compound	space group	system	functional	remark	result	expt.
Ga3PAs2	P3m1	neutral phosphorus-on-gallium antisite (site 3 of 6), supercell size: 36 atoms	hybrid DFT (HSE06)	-	theoretical largest gap near EF 0.601 eV	-
GeSb2Se2Te2	R3m	neutral vacancy on the tellurium sublattice (3-fold site), supercell size: 28 atoms	PBE0@PBE	-	theoretical largest gap near EF 0.918 eV; theoretical gap between the highest occupied and lowest unoccupied levels 0.918 eV	-
Cd3S2Se	Imm2	neutral sulfur-on-selenium antisite, supercell size: 30 atoms	DFT (LDA)	-	theoretical largest gap near EF 0.627 eV; theoretical gap between the highest occupied and lowest unoccupied levels 0.627 eV	-
SnSSe	Cm	-	HSEsol	-	theoretical largest gap near EF 1.421 eV; theoretical gap between the highest occupied and lowest unoccupied levels 1.421 eV	SnSSe (alloy, P-3m1): band gap = 1.59 eV (nanostructure, diffuse reflectance)
Sn2S3Se	P3m1	-	hybrid DFT (HSE06)	-	theoretical largest gap near EF 1.569 eV; theoretical gap between the highest occupied and lowest unoccupied levels 1.569 eV	-
SnSi4C5	P3m1	-	LAK	-	theoretical largest gap near EF 1.401 eV; theoretical gap between the highest occupied and lowest unoccupied levels 1.401 eV	-
In2AlPAs2	P3m1	neutral As vacancy (next to 1 Al and 3 In), 24-atom cell	hybrid DFT (HSE06)	-	theoretical largest gap near EF 0.511 eV; theoretical gap between the highest occupied and lowest unoccupied levels 0.000 eV	-
Cd4Hg2S3Se3	P3m1	-	HSE06@PBE	-	theoretical largest gap near EF 0.879 eV; theoretical gap between the highest occupied and lowest unoccupied levels 0.879 eV	-
SiGe	P2/m	C substituting for Ge (next to 1 Ge and 3 Si), 1 in 12	hybrid DFT (HSE06)	-	theoretical largest gap near EF 0.505 eV; theoretical gap between the highest occupied and lowest unoccupied levels 0.505 eV	Si0.5Ge0.5 (alloy, amorphous): optical gap = 1.45 eV (film, hydrogenated a-Si,Ge:H, about 50 at.% Ge, glow discharge, Tauc plot)
WO3 (tungstia)	Pm-3m	-	DFT-PBE	-	theoretical largest gap near EF 0.598 eV; theoretical gap between the highest occupied and lowest unoccupied levels 0.598 eV	WO3 (P21/c): band gap = 2.8 eV (approximate)
InGa3Se3S	P3m1	neutral In interstitial, 32-atom cell	PBE+D3	doubtful: the cell isn't fully relaxed	theoretical largest gap near EF 0.772 eV; theoretical gap between the highest occupied and lowest unoccupied levels 0.000 eV	-
BaSrTi2O6 (BST 50/50)	Cm	neutral vacancy on the titanium sublattice (site 1 of 2), supercell size: 30 atoms	DFT-PBEsol	-	theoretical largest gap near EF 1.700 eV; theoretical gap between the highest occupied and lowest unoccupied levels 0.000 eV	Ba0.5Sr0.5TiO3 (alloy, Pm-3m): optical gap = 3.96 eV (film)
In5AlP6	Pm	-	HSE06@PBE	-	theoretical largest gap near EF 1.450 eV; theoretical gap between the highest occupied and lowest unoccupied levels 1.450 eV	-
Ba3Si6N4O9	P3	-	DFT-PBEsol	-	theoretical largest gap near EF 4.393 eV; theoretical gap between the highest occupied and lowest unoccupied levels 4.393 eV	-
MgZn3O4	Cm	zinc-site tin (site 3 of 3), 1/18 substitution	DFT-PBE	-	theoretical largest gap near EF 0.776 eV; theoretical gap between the highest occupied and lowest unoccupied levels 0.613 eV	Mg0.25Zn0.75O (alloy, wurtzite, P63mc): band gap = 3.8 eV (film, 300 K, optical absorption)
GaBP2	R3m	-	HSE06@PBE	-	theoretical largest gap near EF 1.184 eV; theoretical gap between the highest occupied and lowest unoccupied levels 1.184 eV	-
BaCl2 (barium dichloride)	Pnma	-	HSE06@PBE	-	theoretical largest gap near EF 6.333 eV; theoretical gap between the highest occupied and lowest unoccupied levels 6.333 eV	-
W3MoO12	P4	-	DFT-PBEsol	-	theoretical largest gap near EF 0.713 eV; theoretical gap between the highest occupied and lowest unoccupied levels 0.713 eV	-
Ba3HfTi2O9	Pmm2	Pb substituting for Ba (site 1 of 2), 1 in 6	DFT-PBE	-	theoretical largest gap near EF 2.349 eV; theoretical gap between the highest occupied and lowest unoccupied levels 2.349 eV	-
BeTeO4	I-4	-	hybrid DFT (HSE06)	-	theoretical largest gap near EF 4.749 eV; theoretical gap between the highest occupied and lowest unoccupied levels 4.749 eV	-
Na2PtH6	Fm-3m	sodium-site lead, 1/8 substitution	DFT (LDA)	-	theoretical largest gap near EF 2.342 eV; theoretical gap between the highest occupied and lowest unoccupied levels 0.000 eV	-
SbAsO4	-	two-dimensional crystal	DFT (r2SCAN)	-	theoretical largest gap near EF 4.276 eV; theoretical gap between the highest occupied and lowest unoccupied levels 4.276 eV	-
rhombohedral boron nitride	-	-	hybrid DFT (HSE06)	-	theoretical largest gap near EF 5.427 eV; theoretical gap between the highest occupied and lowest unoccupied levels 5.427 eV	optical gap = 5.95 eV (3-layer polytype, 8 K, micro-photoluminescence)
KLuS2 (potassium lutetium sulfide)	C2/m	-1.5% biaxial strain in the (10-10) plane	r²SCAN0	-	theoretical largest gap near EF 4.061 eV; theoretical gap between the highest occupied and lowest unoccupied levels 4.061 eV	KLuS2 (R-3m): optical gap = 4.03 eV (at room temperature, by photoluminescence excitation, on Eu-doped single-crystalline platelets)
InGa3Se2S2	P3m1	-	DFT-PBE	-	theoretical largest gap near EF 0.951 eV; theoretical gap between the highest occupied and lowest unoccupied levels 0.951 eV	-
BiScSTe2	-	scandium-site zinc in a sheet, 25% Zn doping	HSE03	-	theoretical largest gap near EF 1.160 eV; theoretical gap between the highest occupied and lowest unoccupied levels 0.000 eV	-
zircon-type ScPO4	I41/amd	-	PW91	-	theoretical largest gap near EF 4.480 eV; theoretical gap between the highest occupied and lowest unoccupied levels 4.480 eV	optical gap = 7.0 eV (single crystal, excitonic)
α-trisilicon tetranitride	-	nitrogen-site carbon (site 1 of 4), 1/16 substitution	PBE0@PBE	-	theoretical largest gap near EF 3.445 eV; theoretical gap between the highest occupied and lowest unoccupied levels 3.064 eV; total spin moment ms of the cell 1 Bohr magnetons; maximum site-projected spin moment 0.229 Bohr magnetons	undoped Si3N4 (P31c): optical gap = 5.6 eV (powder, diffuse reflectance edge)
Al3PAs2	P3m1	-	DFT (LDA)	-	theoretical largest gap near EF 1.412 eV; theoretical gap between the highest occupied and lowest unoccupied levels 1.412 eV	-
Zn4GeSi3N8	P-4	zinc-site magnesium (site 3 of 3), 1/8 substitution	DFT (LDA)	-	theoretical largest gap near EF 3.209 eV; theoretical gap between the highest occupied and lowest unoccupied levels 3.209 eV	-
LiGaSe2	P-4m2	-	WC	-	theoretical largest gap near EF 1.214 eV; theoretical gap between the highest occupied and lowest unoccupied levels 1.214 eV	LiGaSe2 (Pna21): band gap = 3.34 eV (single crystal, 298 K)
InGaAl2O6	Cm	-	HSE06@PBE	-	theoretical largest gap near EF 4.253 eV; theoretical gap between the highest occupied and lowest unoccupied levels 4.253 eV	-